Computed values

Cd₂MnReO₆ (space group Fm3̄m, #225) was studied in DFT (r2SCAN) (remark: doubtful), where its volume equals 12 Å³ per atom.

LuCoGe3 (space group I4mm) was studied in MS-B86bl, where its volume equals 17 Å³ per atom.

Ta₅Cr₄ (space group I4/mmm, #139) was studied in SevenNet-l3i5 (machine-learned potential), where its volume equals 15 Å³ per atom.

Within MACE-MPA-0 (machine-learned potential), Mg₂Hg₃S₂Te₃ (space group R3m, #160) is found to have a volume of 32 Å³ per atom.

tellurium (space group R3̄, #148) (at 1 GPa) was studied in DFT (r2SCAN), where its volume equals 34 Å³ per atom. In the lab, Te (P3221) at ambient pressure shows a volume of 33.77 Å³/atom (diffraction).

Within optB88-vdW, WNi (space group Pmma, #51) is found to have a volume of 13 Å³ per atom.

Within DFT (PBEsol), Nb3Pd4Si4 (space group Immm) is found to have a volume of 15 Å³ per atom.

Within PET-OMAD-S (machine-learned potential), Ag2ZrSSe2 (space group Cmc21) is found to have a volume of 24 Å³ per atom.

NiAs-type titanium monotelluride was studied in OFR2, where its volume equals 21 Å³ per atom. Experiment gives TiTe (P63/mmc) a volume of 20.34 Å³/atom (diffraction).

Nb₃CuFe₂ (space group P4/mmm, #123) was studied in DFT (r2SCAN), where its volume equals 15 Å³ per atom.

Within DFT (PBEsol), NaLi₂AcP₂ (space group P3̄m1, #164) is found to have a volume of 20 Å³ per atom.

Co3PdNi4 (space group Pmm2) was studied in DFT (PBEsol), where its volume equals 11 Å³ per atom.

Within DFT (PBEsol), tantalum disulfide (space group P2₁/c, #14) is found to have a volume of 19 Å³ per atom. As measured, TaS2 (Fmm2) has a volume of 35.06 Å³/atom (diffraction).

Within HSEsol, Nb₇Mo (space group I4/mmm, #139) is found to have a volume of 17 Å³ per atom.

Hf₃Si (space group I4̄, #82) was studied in hybrid DFT (HSE06), where its volume equals 20 Å³ per atom.

Within DFT (PBEsol), ordered K₀.₄Li₀.₆Br (space group C2/m, #12) is found to have a volume of 26 Å³ per atom.

Within PET-OMat-S (machine-learned potential), CsKCa₂Bi₂ (space group P4mm, #99) is found to have a volume of 44 Å³ per atom.

scandium monotelluride (space group P6₃/mmc, #194) was studied in DFT (PBEsol), where its volume equals 24 Å³ per atom. In experiments on it, the volume is 24.71 Å³/atom (293 K, diffraction).

MgCdHg₂Se₄ (space group P3m1, #156) (-2% (0001) biaxial strain) was studied in DFT (PBEsol), where its volume equals 28 Å³ per atom.

Within DFT (LDA), C₂N₂Se₃ (space group Pnma, #62) (at 3 GPa) is found to have a volume of 17 Å³ per atom. In the lab, C2N2Se3 (Pnma) at ambient pressure shows a volume of 21.32 Å³/atom (125 K, diffraction).

LaMnSiN (space group P4/nmm, #129) (-2.4% uniaxial strain parallel to [001]) was studied in PET-OMat-S (machine-learned potential), where its volume equals 16 Å³ per atom.

CoCuAl5 (space group R3m) was studied in PET-OMat-S (machine-learned potential), where its volume equals 14 Å³ per atom.

AuAl₈ (space group I4/mmm, #139) (+1.5% (100) biaxial strain) was studied in EAM (force field), where its volume equals 17 Å³ per atom.

Within vdW-DF-cx, CsMgIrCl6 (space group P312) is found to have a volume of 29 Å³ per atom.